First-principles data

Crystal, Symmetry, Case, Method, Remark, Result, experiment
AgCd2GaS4, No. 121, -, DFT-r2SCAN, -, a 5.829 Å; c lattice constant 11.03 Å, -
ZrFe2Zn20, Fd-3m, -, DFT-r2SCAN, -, a 13.73 Å; crystallographic density Dx 7.760 g cm⁻³; ⟨dNN⟩ 2.563 Å; average nearest-neighbor distance around Zr (CN = 16) 3.016 Å, "a = 13.941 Å (polycrystal, powder X-ray diffraction)"
TaSn2Se6, -, nanosheet, DFT-r2SCAN, -, a 3.713 Å; cell parameter along the b axis 20.28 Å; geometric thickness (center to center of the outermost atoms) 3.225 Å, -
Mn2FeCo, -, "slab model of the (11-20) surface, ~7 Å thick", DFT-PBEsol, doubtful, a 4.204 Å; cell parameter along the b axis 8.084 Å; ⟨dNN⟩ 2.343 Å; geometric thickness (center to center of the outermost atoms) 6.579 Å, -
NbMoRu6, P4/mmm, "W substituting for Nb, 1 in 4", DFT-r2SCAN, -, "a 3.845 Å; c lattice constant 7.690 Å; ⟨dNN⟩ (dopant site, 12-fold coordination) 2.710 Å; relative change in mean atomic volume -0.400 %", -
BaZrO3, Imma, "Sc substituting for Zr, 1 in 8", DFT-PBEsol, -, "a 5.906 Å; cell parameter along the b axis 8.346 Å; c lattice constant 5.913 Å; ⟨dNN⟩ (dopant site, 6-fold coordination) 2.105 Å; relative change in mean atomic volume -0.014 %", -
Cd4HgSeTe4, P1, "Zn substituting for Cd (site 4 of 4), 1 in 12", DFT-r2SCAN, -, "a 4.561 Å; cell parameter along the b axis 6.434 Å; c lattice constant 12.06 Å; ⟨dNN⟩ (dopant site, 4-fold coordination) 2.661 Å; relative change in mean atomic volume -1.380 %", -
MnAl12, Im-3, "Co substituting for Al, 4.17% Co", DFT-r2SCAN, -, "a 7.362 Å; ⟨dNN⟩ (dopant site, 11-fold coordination) 2.670 Å; relative change in mean atomic volume -2.064 %", -
stannite Cu2CdSnS4, I-42m, "Si substituting for Cu, 1 in 8", DFT-r2SCAN, -, "a 5.570 Å; c lattice constant 11.35 Å; ⟨dNN⟩ (dopant site, 4-fold coordination) 2.142 Å; relative change in mean atomic volume 3.525 %", -
LuScTl2Se4, No. 10, -, DFT-r2SCAN, -, a 6.971 Å; cell parameter along the b axis 4.027 Å; c lattice constant 8.077 Å; crystallographic density Dx 7.223 g cm⁻³; ⟨dNN⟩ 2.895 Å; average nearest-neighbor distance around Lu (CN = 6) 2.809 Å, -
Cr2B, I4/mcm, "Sb substituting for Cr, 1 in 16", DFT-r2SCAN, -, "a 5.181 Å; c lattice constant 4.282 Å; ⟨dNN⟩ (dopant site, 15-fold coordination) 2.622 Å; relative change in mean atomic volume 3.735 %", -
C54 TiSi2, -, "point defect As_Si, site fraction 1/24", DFT-r2SCAN, -, "a 4.785 Å; cell parameter along the b axis 8.240 Å; c lattice constant 8.537 Å; ⟨dNN⟩ (dopant site, 10-fold coordination) 2.697 Å; relative change in mean atomic volume 0.489 %", -
BeHgZn2S4, No. 160, "point defect Cu_Zn (site 2 of 2), site fraction 1/8", DFT-r2SCAN, -, "a 3.761 Å; c lattice constant 38.09 Å; ⟨dNN⟩ (dopant site, 4-fold coordination) 2.266 Å; relative change in mean atomic volume -1.224 %", -
CsVSSe2, No. 2, -, DFT-r2SCAN, -, a 6.078 Å; cell parameter along the b axis 7.522 Å; c lattice constant 7.994 Å; crystallographic density Dx 4.134 g cm⁻³; ⟨dNN⟩ 2.537 Å; shortest interatomic distance d_min 2.213 Å, -
Ca3PdZn8, C2/m, -, DFT-r2SCAN, -, a 9.335 Å; cell parameter along the b axis 5.387 Å; c lattice constant 9.186 Å; crystallographic density Dx 5.726 g cm⁻³; ⟨dNN⟩ 2.753 Å; β (conventional cell) 109.7 deg, -
Ba2CoB2O6, C2/m, -, DFT-HSE06, not the ground state, a 9.475 Å; cell parameter along the b axis 5.250 Å; c lattice constant 6.329 Å; crystallographic density Dx 5.372 g cm⁻³; ⟨dNN⟩ 1.689 Å; β (conventional cell) 117.6 deg, "a = 11.978, b = 5.326, c = 10.322 Å (single crystal, 296 K, single-crystal X-ray diffraction, on the paper's own axes)"